Benchmark for C12H14Cl2N2O8 (P-1)

### Volume
| source | value | notes |
|---|---|---|
| r²SCAN+rVV10 | 9.766 Å³/atom | calculated |
| LDA | 9.268 Å³/atom | calculated |
| rVV10 | 9.975 Å³/atom | calculated |
| SevenNet-l3i5+D3(BJ) (machine-learned potential) | 9.332 Å³/atom | calculated |
| PET-OMat-S+D3(BJ) (machine-learned potential) | 10.02 Å³/atom | calculated |
| r²SCAN+D3(BJ) | 9.873 Å³/atom | calculated |
| HSE06+D3 | 10.09 Å³/atom | calculated |
| expt. | 10.17 Å³/atom | 120 K, diffraction |